Within HSE06 hybrid DFT, neutral antisite scandium on the lanthanum sublattice (ScLa) (site 2 of 2) in La3ScO6 (space group #38) (30-atom cell) is found to have a computed widest gap near the Fermi level of 4.872 eV and a computed gap between filled and empty levels of 4.872 eV.
Experimentally, bulk ZnBi2O6 (P42/mnm) has a band gap of 1.7 eV (powder, optical band gap). ZnBi2O6(11-20) (space group #162) (10.9 Å film) was studied in DFT (PBEsol), where its computed band gap equals 0.56 eV.
Au substituting for Ag in Mg2NiAg (space group Fm-3m) (1 in 8) was studied in DFT-LDA, where its density of states within about 0.4 eV of the Fermi level equals 0.400 states/eV per atom.
Within DFT-LDA, the (110) surface of TaRhCoZn (space group F-43m) (4.2 Å film) (remark: doubtful: it includes the strain energy of another functional's geometry) is found to have a surface energy of 2.54 J/m2.
Within DFT (PBEsol), ordered In0.2Al0.8P0.2As0.8 (space group #8) is found to have a longitudinal speed of sound in a polycrystal of 5.546 km/s, a transverse speed of sound in a polycrystal of 3.088 km/s and an elastic Debye temperature of 358.7 K.
In3GaP3Sb (space group Amm2) was studied in SevenNet-0 (machine-learned potential), where its formation energy equals -0.19 eV/atom.
Ag4CuAl3 (space group P2/m) was studied in MACE-MPA-0 (machine-learned potential), where its volume equals 16.1 Å³/atom.
A (101) film of Ti4PtZn (about 9 Å thick, with Nb for the outermost Ti) was studied in HSE06 hybrid DFT, where its density of states within about 0.2 eV of the Fermi level equals 0.624 states/eV per atom.
Within r2SCAN meta-GGA, PbSn4S5(100) (space group #79) (4.6 Å film) is found to have an ionization potential of 4.76 eV.
Neutral antisite gallium on the nickel sublattice (GaNi) in TiNi2Ga (space group #123) (32-atom cell, from the pure elements) was studied in vdW-DF2 (remark: doubtful: it includes the strain energy of another functional's geometry), where its formation energy equals 1.65 eV.
Within r2SCAN+SOC, Zr3PtCu2Al3(10-10) (space group #189) (22.7 Å film) is found to have a work function of 3.27 eV.
ordered Mg0.5Cd0.5S (space group #8) was studied in r2SCAN meta-GGA, where its shear modulus (Hill average) equals 18.94 GPa, its Young's modulus (Hill average) equals 51.44 GPa, its Poisson's ratio (Hill average) equals 0.358, its longitudinal speed of sound in a polycrystal equals 4.960 km/s, its transverse speed of sound in a polycrystal equals 2.332 km/s and its elastic Debye temperature equals 271.1 K.